Within DFT-HSE06, Nd2Ti2O7 (Fd-3m) is found to have a volume of 12.4 A^3/atom. When Nd2Ti2O7 (P21) is measured, the volume is 12.25 Å³/atom (diffraction).

Within DFT-r2SCAN, Zr2TiGeO8 (No. 121) is found to have a modulus of rigidity of 85 GPa and a modulus of elasticity in tension of 228 GPa.

Within a hybrid's calculation of manganese's light (HSE06 ΔSCF on r²SCAN+U's structure, scaled to measurement), clinopyroxene CaZnGe2O6 is found to have a photon energy of Mn(II) emission of 1.85 eV.

Zn3As2O6 (Pbam) was studied in DFT-PBEsol, where its compression modulus equals 50 GPa.